Calculated properties

We ran PBE on a sheet of Bi2OS2 and found that its calculated smallest direct gap is 1.011 eV.
We ran AM05 on ordered Rb$_{0.5}$Li$_{0.5}$TaO$_{3}$ (Fm-3m, #225) (at 10 GPa) and found that its volume is 12 Å³ per atom.
When rock-salt LaS (Fm-3m) is calculated with PBE+D3(BJ), the density of states within about 0.2 eV of the Fermi level is 0.548 states/eV per atom and the mean Fermi velocity is 7.218 10⁵ m/s.
We ran PBEsol on W3Ti2 (C2/m) and found that its calculated band gap is 0.0 eV.
We ran HSE06@PBE on ordered Na$_{0.5}$Li$_{0.5}$BiO$_{3}$ (R3, #146) and found that its calculated band gap is 1.6 eV.
We ran PBE0@PBE on a two-dimensional structure of In$_{6}$Se$_{5}$S and found that its calculated smallest direct gap is 2.993 eV.
We ran PBE on ScFeGe (P-62m) (-0.8% uniaxial strain along [0001]) and found that its density of states within about 0.2 eV of the Fermi level is 1.030 states/eV per atom, its spin polarisation near the Fermi level is -50.03 %, its largest spin moment on one atom is 1.928 μB, its energy relative to the unstrained cell is 0.453 meV/atom and its uniaxial stress, positive in tension is -0.867 GPa. When unstrained ScFeGe (hexagonal Fe2P-type, P-62m) is measured, the ordered moment is 0.53 μB (single crystal, for Fe, 4 K, single-crystal neutron diffraction).
We ran r2SCAN+rVV10 on Ti$_{4}$PbC$_{3}$Ge$_{2}$ (R3m, #160) (at 6 GPa) and found that its density of states within about 0.2 eV of the Fermi level is 0.369 states/eV per atom.